Simulation summary

Task: estimate the r2SCAN result for rock-salt BaO (space group Fm-3m, #225) (at 8 GPa).
Answer: volume per atom 19.5 Å^3/atom

Q: What does HSE06 give for HfTi4Mn (space group C2/m) (-3.6% biaxial strain in the (001) plane)?
A: The volume per atom is 15.8 Å^3/atom.

Task: estimate the PET-OMAD-S (machine-learned potential) result for HfPdSi (space group C2/m, #12).
Answer: volume per atom 15.9 Å^3/atom
Measurements on HfPdSi (Pnma) find a volume of 16.05 Å³/atom (diffraction).

Q: What does LDA give for MgGa (space group R-3m)?
A: The volume per atom is 18.9 Å^3/atom.
In the lab, MgGa (I41/a) shows a volume of 19.16 Å³/atom (diffraction).

Q: What does r2SCAN give for Pt₅CdP (space group P4/mmm, #123)?
A: The volume per atom is 15.7 Å^3/atom.

Q: What does vdW-DF2 give for Hf₃Sn₂SSe₉ (space group P3m1, #156)?
A: The volume per atom is 28.6 Å^3/atom.

Task: estimate the PBEsol result for TaNbMo₈ (space group Cmmm, #65) (+1% biaxial strain in the (001) plane).
Answer: volume per atom 15.9 Å^3/atom

Q: What does MACE-MPA-0+D3(BJ) (machine-learned potential) give for pseudocubic Si₃P₄ (space group P-43m, #215) (+1.5% biaxial strain in the (110) plane)?
A: The volume per atom is 18.5 Å^3/atom.

Q: What does r2SCAN give for WTiC₂ (space group P-6, #174)?
A: The volume per atom is 11.2 Å^3/atom.

Task: estimate the vdW-DF2 result for Be₂Hg₂STe₃ (space group Pmm2, #25) (-3% biaxial strain in the (001) plane).
Answer: volume per atom 28.2 Å^3/atom

Q: What does HSE06 give for K₂NaAuF₆ (space group Fm-3m, #225)?
A: The volume per atom is 16.2 Å^3/atom.

Task: estimate the LAK result for Ba₄Hf₃PbO₁₂ (space group P4/mmm, #123).
Answer: volume per atom 15.1 Å^3/atom

Task: estimate the r2SCAN result for Ag₂Sb (space group C2/c, #15).
Answer: volume per atom 20.6 Å^3/atom

Task: estimate the PBEsol result for MgZnTe₂ (space group I-42d, #122) (-1% biaxial strain in the (110) plane).
Answer: volume per atom 30.2 Å^3/atom

Task: estimate the r2SCAN+rVV10 result for SiSe₂ (space group Pa-3, #205).
Answer: volume per atom 19.3 Å^3/atom
Experimentally, SiSe2 (Ibam) has a volume of 28.28 Å³/atom (diffraction).

Q: What does HSE06+D3(BJ) give for BiSbAs2 (space group R3m)?
A: The volume per atom is 25.9 Å^3/atom.

Task: estimate the LDA result for YAlO₂S (space group P4mm, #99).
Answer: volume per atom 14.1 Å^3/atom

Task: estimate the SevenNet-l3i5 (machine-learned potential) result for Sc₄CS₂ (space group Cmmm, #65).
Answer: volume per atom 18.6 Å^3/atom

Q: What does vdW-DF3-opt1 give for IrNiCu2 (space group P4mm)?
A: The volume per atom is 12.0 Å^3/atom.

Q: What does PET-OMAD-S (machine-learned potential) give for LaAlSeS (space group Pm, #6) (-1.6% biaxial strain in the (001) plane)?
A: The volume per atom is 22.7 Å^3/atom.

Task: estimate the r2SCAN result for ScMgAl (space group Imma).
Answer: volume per atom 20.3 Å^3/atom

Q: What does r2SCAN give for GaAlSb₂ (space group C2/m, #12)?
A: The volume per atom is 29.6 Å^3/atom.

Q: What does PET-OMAD-S (machine-learned potential) give for Ti₂Al (space group I4/mmm, #139)?
A: The volume per atom is 16.3 Å^3/atom.

Q: What does PBEsol give for In₃BP₂Sb₂ (space group Pmm2, #25)?
A: The volume per atom is 25.3 Å^3/atom.